Computed values

r²SCAN+D3(BJ) gives BaMgS<sub>2</sub>O<sub>8</sub> (R-3) a volume per atom of 12.5 Å³/atom. PET-MAD-S 1.6+D3(BJ) (machine-learned potential) gives CsNa<sub>2</sub>CuO<sub>2</sub> (I4/mmm) a volume per atom of 17.2 Å³/atom. DFT-PBEsol predicts that PdSbSe (Pmn2<sub>1</sub>) has a volume per atom of 21.8 Å³/atom. As measured, PdSbSe (P213) has a volume of 21.02 Å³/atom (diffraction). GFN1-xTB (tight binding) gives ordered Si<sub>0.125</sub>Ge<sub>0.875</sub> (P-4m2) (at 4 GPa) a volume per atom of 22.9 Å³/atom. PET-MAD-S 1.6 (machine-learned potential) predicts that ZrSnO<sub>4</sub> (Cmmm) (1 + 1 superlattice) has a volume per atom of 12.5 Å³/atom. HSE06+D3(BJ) predicts that TiS2 (Cm) has a volume per atom of 18.0 Å³/atom. Experiment gives TiS2 (C2/m) a volume of 39.12 Å³/atom (diffraction). DFT-PBEsol gives Ag<sub>3</sub>NbS<sub>2</sub>Te<sub>2</sub> (Cmm2) a volume per atom of 28.3 Å³/atom. PET-OMAD-S (machine-learned potential) predicts that ordered ScSe<sub>0.5</sub>S<sub>0.5</sub> (R3m) has a volume per atom of 18.5 Å³/atom. vdW-DF-C09 gives IrSF (P3m1) (at 6 GPa) a volume per atom of 13.7 Å³/atom. PET-OMat-S (machine-learned potential) gives Ta<sub>2</sub>Nb<sub>2</sub>W<sub>4</sub>B<sub>3</sub>C (Cm) a volume per atom of 13.7 Å³/atom. DFT (LDA) gives Sr<sub>2</sub>IrPdN<sub>2</sub> (Pmmm) a volume per atom of 17.6 Å³/atom. DFT-r2SCAN predicts that ScInBiO2 (I4mm) has a volume per atom of 18.3 Å³/atom.